- orthorhombic KCuHfSe3 [No. 63]: r2SCAN+rVV10 energy of formation -1.3 eV/atom
- tetragonal potassium tetrafluoroferrate(III) [No. 88]: r2SCAN+U density 3.01 g/cm³, energy above competing phases 78 meV/atom
- rhombohedral Mo3S4Br4 [No. 160]: HSE06 computed least direct gap 2.24 eV
- tetragonal Li2Mn2OS2 [No. 139]: r2SCAN+rVV10 density 3.26 g/cm³, cohesive energy 4.19 eV/atom
- monoclinic Rb2CuHgBr6 [No. 15]: r2SCAN+rVV10 computed least direct gap 0.83 eV
- tetragonal CsFeCuAs2 [No. 129]: r2SCAN energy of formation -0.3 eV/atom
- monoclinic U2C3N [No. 12]: r2SCAN volume 13 Å³/atom
- hexagonal ZrSb [No. 194], ISPIN = 1: r2SCAN density 6.92 g/cm³, cohesive energy 4.91 eV/atom, states at Fermi level 0.655 per eV per atom
- rhombohedral Mn3WO6 [No. 146]: r2SCAN+U energy of formation -2.1 eV/atom
- RbCH4(HF2) [Cmc21]: r2SCAN+D3 volume 11 Å³/atom
- orthorhombic HfRh [No. 63]: PBE volume 18 Å³/atom; vs expt.: HfRh (Pm-3m): volume = 16.80 Å³/atom (diffraction)
- trigonal NaCu3S3 [No. 162]: r2SCAN density 4.09 g/cm³, energy above competing phases 29 meV/atom, cohesive energy 3.60 eV/atom, states at Fermi level 0.79 per eV per atom
- vacancy-ordered double perovskite rubidium hexabromostannate(IV): PBE energy of formation -1.2 eV/atom
- monoclinic CuCoMnF6 [No. 5]: r2SCAN+U density 4.56 g/cm³, energy above competing phases 58 meV/atom
- tetragonal HgBeCrF4 [No. 131]: r2SCAN+rVV10 energy of formation -2.6 eV/atom
- Mg3VO4 [P21/m]: r2SCAN density 4.13 g/cm³, energy above competing phases 11 meV/atom, cohesive energy 5.43 eV/atom